Formula, Symmetry, Case, experimental value, Method, Remark, Result
Sc8Fe2In3Ga3, I4/mmm, -, -, GGA-PBEsol, -, calculated band gap E_g 0.00 eV
Mn4FePtNi4, -, "(110)-oriented slab, about 9 Å thick (on the ordered crystal's own axes)", -, HSE, -, average DOS within approximately ±0.2 eV of the Fermi level 0.191 states/eV per atom; near-E_F spin polarization 8.01 %; largest on-site spin moment 4.303 μ_B
Nb3Mo3Al2C4, P3m1, "neutral Al vacancy defect (VAl) (next to 6 Al and 6 Mo), 48-atom cell", -, r²SCAN, -, average DOS within approximately ±0.4 eV of the Fermi level 0.444 states/eV per atom
Sc3ZrO, Cm, -, -, r2SCAN+SOC, -, average DOS within approximately ±0.4 eV of the Fermi level 1.027 states/eV per atom
La2Au3Al4Si2, Cmmm, "neutral B at an interstitial site (B_i), 33-atom cell, from the pure elements", -, OFR2, doubtful: it includes the strain energy of another functional's geometry, E_form 1.32 eV
Hf3Zr3AuSb2, P31m, "substitutional As impurity at the Sb site (AsSb), 1 in 6", -, r²SCAN, -, a 7.703 Å; unit-cell edge length c 3.778 Å; avg. dopant–NN distance (9 neighbors) 2.914 Å; relative variation of the volume per atom -1.314 %
ZrCu5, P6/mmm, "neutral Cu vacancy (12-fold site), 36-atom cell", -, r²SCAN, -, "avg. 1NN radial relaxation around the defect (+ outward, − inward) -0.041 Å; largest atomic shift in the host crystal 0.129 Å"
Rb4HfTe4, I-42m, "(110) surface, 10.5 Å film", -, PET-MAD-S 1.6 (machine-learned potential), -, surface energy γ 0.25 J/m²
LaHfAu2Ga2, P-6m2, "(11-20) face, 6.7 Å film", -, HSE12s, doubtful: it includes the strain energy of another functional's geometry, surface energy γ 1.44 J/m²
HfO2, P42/nmc, -, HfO2 (P21/c): band gap = 5.9 eV, AK13, -, calculated largest energy gap near the Fermi level 5.370 eV; calculated ε(lowest unoccupied) − ε(highest occupied) 5.370 eV
HfAu5, C2/m, "neutral Au vacancy defect (VAu) (site 2 of 3), 36-atom cell, Au-rich", -, PET-MAD-S 1.6 (machine-learned potential), -, E_form 0.93 eV
Cd5Hg3O8, P1, -, -, rev-vdW-DF2, -, mean atomic volume 14.4 Å3/atom